Simulation summary

Q: What does r²SCAN+D3(BJ) give for ReMo₃S₈ [Imm2] (biaxially strained by +2% in the (010) plane)?
A: The maximum first-shell bond length around molybdenum is 2.447 Å and the ε_⊥ (normal to the (010) plane) is -0.949 %.

Task: estimate the PBE result for CoMo [R3̄m] (remark: not the ground state).
Answer: unscreened plasma frequency along c 6.445 eV, ρ_0λ averaged over transport directions 4.718 10⁻¹⁶ Ω m², (ρλ)_ab 4.146 10⁻¹⁶ Ω m² and ρλ along the c-axis 6.520 10⁻¹⁶ Ω m²

Task: estimate the PBE result for alpha-NaVO3 [C2/c] (+2% biaxial strain in the (001) plane, other dimensions held) (remark: doubtful).
Answer: hole effective mass (harmonic mean over directions) 7.888 m₀

Q: What does PBE give for L12 FeNi₃ (biaxially strained by +2.4% in the (110) plane)?
A: The electronic DOS in a window of about ±0.2 eV centered on the Fermi energy is 0.738 states/eV per atom, the mean Fermi speed is 3.222 10⁵ m/s, the spin polarization ratio near the Fermi energy is -59.36 % and the largest local magnetic moment (spin contribution) is 2.895 μB.
In experiments on unstrained FeNi3 (Cu3Au type, Pm-3m), the ordered moment is 2.99 μB (for Fe, ordered state).

Q: What does PBEsol give for MgKCsSe₂ [P4̄m2] (pressurized to 4.5 GPa) (remark: doubtful)?
A: The hole effective mass (harmonic mean over directions) is 1.101 m₀.

Task: estimate the MS2 result for Mo4Se5Te3 [Pm].
Answer: calculated electronic band gap 0.82 eV

Task: estimate the RPBE result for HfSiO₄ [I4̄m2] (biaxially strained by +1.5% in the (001) plane).
Answer: mean atomic volume 12.0 Å3/atom
Experiment gives unstrained HfSiO4 (I41/amd) a volume of 10.73 Å³/atom (diffraction).

Task: estimate the AM05 result for SnZr₂Hf₂O₁₀ [R3̄m] (remark: doubtful: it includes the strain energy of another functional's geometry).
Answer: formation enthalpy -3.08 eV/atom

Task: estimate the PBE+D3(BJ) result for Sn₂Ti₂S₇Se [P3m1] (uniaxially strained by +1.2% along [11̄00]).
Answer: mean atomic volume 21.1 Å3/atom

Q: What does PBE+D3(BJ) give for ReMoS₃Se [P3m1] (biaxially strained by +1.5% in the (0001) plane)?
A: The ε_⊥ (normal to the (0001) plane) is -1.226 %.

Task: estimate the PBEsol+D3(BJ) result for a sheet of Ga2TeSe (remark: doubtful).
Answer: ionization potential (IP) 5.43 eV

Q: What does PBEsol give for NbZrSr₂O₆ [P4/mmm] (pressurized to 9 GPa)?
A: The mean atomic volume is 12.9 Å3/atom.

Q: What does PBEsol give for Pb₂RbCsBr₆ [P4/mmm]?
A: The density is 4.590 g/cc, the mean nearest-neighbor separation is 3.169 Å, the cell length a is 5.856 Å, the c is 11.73 Å and the average Br-site bond length (2 nearest neighbors) is 2.930 Å.

Q: What does PBEsol give for Pt₃CoFe₃ [Cm]?
A: The electronic DOS in a window of about ±0.2 eV centered on the Fermi energy is 0.973 states/eV per atom, the spin polarization ratio near the Fermi energy is -47.16 % and the largest local magnetic moment (spin contribution) is 2.774 μB.

Task: estimate the PBEsol result for ilmenite-type SnMgO₃ [R3̄].
Answer: formation enthalpy -2.20 eV/atom

Task: estimate the revPBE+D3(BJ) result for wurtzite InSb [P63mc] (+1% biaxial strain in the (11-20) plane, other dimensions held).
Answer: calculated electronic band gap 0.00 eV
Measurements on unstrained InSb (ZnS type, F-43m) find a band gap of 0.17 eV (298 K).

Task: estimate the MACE-MPA-0 (machine-learned potential) result for ordered Sn₀.₆Ge₀.₃Si₀.₁ [R3m] ((0001) biaxial strain, ε_∥ = +1.6%, ε_⊥ = 0).
Answer: energy relative to the unstrained structure 4.662 meV/atom and average of the two in-plane principal stresses (tension taken as positive) 1.480 GPa

Q: What does Stillinger-Weber (force field) give for Cd3ZnSe2Te2 [Cm]?
A: The mean atomic volume is 29.3 Å3/atom.

Task: estimate the MACE-MPA-0 (machine-learned potential) result for MnCdS₂ [R3̄m].
Answer: formation enthalpy -0.52 eV/atom

Task: estimate the RPBE result for MnCd [Pm-3m] (remark: not the ground state).
Answer: magnetization M 1.97 μB/atom

Task: estimate the PBEsol result for Al₃PAs₂ [I4̄m2].
Answer: cell length a 3.970 Å, c 16.80 Å, density 3.282 g/cc and mean nearest-neighbor separation 2.420 Å

Task: estimate the PBE result for ordered Sn₀.₅Si₀.₅C [P4̄m2] ((001) biaxial strain, ε_∥ = +2.4%, ε_⊥ = 0).
Answer: softest optical mode frequency at q = 0 (negative if unstable) 228.8 1/cm, mean clamped-ion dielectric constant 8.939 and polarization-averaged long-wavelength refractive index 2.990

Task: estimate the RPBE result for ordered PbS₀.₅Se₀.₅ [R3̄m] (remark: doubtful: it includes the strain energy of another functional's geometry).
Answer: formation enthalpy -0.45 eV/atom

Q: What does PW91 give for HgCsCl₃ [Pm3̄m] (in the unit cell of CsPbCl₃)?
A: The calculated electronic band gap is 0.00 eV.